First-principles data

crystal  symmetry  system  functional  remark  result  experiment
Fe2NF  R-3m, no. 166  -  LAK  doubtful: it includes the strain energy of another functional's geometry  ΔEf -0.46 eV atom⁻¹  -
Pb2TiSnO6  Amm2  -  MACE-MPA-0 (machine-learned potential)  -  ΔEf -2.00 eV atom⁻¹  -
Nb3Fe3Ga2C2  P-4m2, no. 115  -  DFT (PBE)  -  ΔEf -0.12 eV atom⁻¹  -
quartz (silica)  P3_221, no. 154  -2% equibiaxial strain in (0001)  GLLB-SC  -  computed energy gap 9.74 eV  unstrained SiO2 (quartz, P3121): band gap = 9.0 eV (approximate)
SnSb2Te4  -  sheet  PBE+SOC  -  electron affinity χ 4.34 eV  -
h-BN  P63/mmc  -1% uniaxial strain along [11-20]  DFT-LDA  doubtful  hole effective mass mh* harmonically averaged over directions 0.910 mₑ  -
LaYSc2O6  P4/mmm, no. 123  -  DFT (PBE)  -  hole effective mass mh* harmonically averaged over directions 0.720 mₑ  -
ordered InTe0.5S0.5  P2_1/m, no. 11  -  PBE+D2  doubtful: it includes the strain energy of another functional's geometry  energy per atom referenced to the Fmmm atomic arrangement -19.28 meV per atom  -
GaScIn2N4  Cm  -  DFT (r2SCAN)  -  hole effective mass mh* harmonically averaged over directions 0.530 mₑ  -
Ga3Ge2  R-3m, no. 166  -  r2SCAN+rVV10  -  DOS within ~0.2 eV of EF 0.432 states/eV per atom  -
indium bismuthide  P4/nmm, no. 129  -  r2SCAN+rVV10  -  mean magnitude of the group velocity on the Fermi surface 6.709 10⁵ m/s  -
GaAlO3  Pmn2_1, no. 31  +0.5% equibiaxial strain in (001)  DFT (PBE)  -  computed minimum direct energy gap 2.276 eV  GaAlO3 (alloy, R-3c): band gap = 6.45 eV (film, XPS energy-loss onset)